DFT results

LuFeO3 (space group R-3c) was studied in DFT-PBEsol (remark: doubtful), where its volume equals 10 Å³ per atom. When LuFeO3 (Pnma) is measured, the volume is 10.94 Å³/atom (diffraction).
Within hybrid DFT (HSE06), monoclinic Al₂SrO₄ (space group C2, No. 5) is found to have a volume of 14 Å³ per atom. As measured, Al2SrO4 (P21) has a volume of 13.71 Å³/atom (diffraction).
Within DFT (r2SCAN), rhombohedral ordered Sc₀.₇₅Al₀.₂₅N (space group R3̄m, No. 166) is found to have a volume of 11 Å³ per atom.
Within DFT (r2SCAN), hexagonal AlHg₂ (space group P6₃mc, No. 186) is found to have a volume of 23 Å³ per atom.
Within DFT (r2SCAN), rhombohedral ordered Cd₀.₄Zn₀.₆S₀.₄Se₀.₆ (space group R3m, No. 160) is found to have a volume of 24 Å³ per atom.
Within DFT (r2SCAN), MgZnSe2 (space group Pmn21) is found to have a volume of 25 Å³ per atom.
Within hybrid DFT (HSE06), tetragonal ordered CdS₀.₂Te₀.₈ (space group I4̄, No. 82) is found to have a volume of 33 Å³ per atom.
Within DFT (r2SCAN), orthorhombic CoLaSi₃ (space group Fmm2, No. 42) is found to have a volume of 17 Å³ per atom.
Within DFT (r2SCAN), rhombohedral ordered Rb₂Se₀.₅Te₀.₅ (space group R3̄m, No. 166) (under biaxial strain of -2.4% in the (112̄0) plane) is found to have a volume of 47 Å³ per atom.
cubic IrKRbCsBr₆ (space group F4̄3m, No. 216) was studied in hybrid DFT (HSE06), where its volume equals 36 Å³ per atom.
orthorhombic PdNb₂Si₂ (space group Immm, No. 71) (uniaxially strained by +1.5% along [100]) was studied in hybrid DFT (HSE06), where its volume equals 15 Å³ per atom.
orthorhombic TiMg (space group Cmme, No. 67) was studied in DFT-PBEsol, where its volume equals 19 Å³ per atom.